Computed values

At the GGA-PBE level, NbVP (Pnma) shows a lattice constant a of 6.443 Å, a lattice constant b of 3.411 Å and a lattice constant c of 7.725 Å.

In the lab, unstrained GaN (P63mc) shows a volume of 11.52 Å³/atom (diffraction). According to Stillinger-Weber (force field), wurtzite GaN (P6_3mc) ((0001)-plane biaxial strain: +2.4%) has a volume of 12 Å³ per atom.